First-principles data

Measurements on O5 Ta1 V1 (Pnma) at ambient pressure find a volume of 16.19 Å³/atom (diffraction). We ran PET-OMAD-S (machine-learned potential) on O5 Ta1 V1 [I4mm, no. 107] (4 GPa) and found that its V/N is 16.5 Å3/atom. When C2 N2 Ti3 V1 [R3m, no. 160] is calculated with PBEsol, the formation energy is -1.31 eV atom⁻¹. We ran PBE on Al6 Hf1 O12 Sr1 [C2, no. 5] (biaxially strained by +1.5% in the (001) plane) and found that its lattice parameter a is 10.52 angstrom, its unit cell dimension b is 9.269 angstrom, its lattice parameter c is 5.892 angstrom, its calculated density is 3.943 g/cm3, its mean NN distance is 1.813 angstrom and its minimum distance from O to its nearest neighbors is 1.706 angstrom. When As1 In2 Sb1 [P-4m2, no. 115] is calculated with PET-MAD-S 1.6 (machine-learned potential), the formation energy is -0.29 eV atom⁻¹.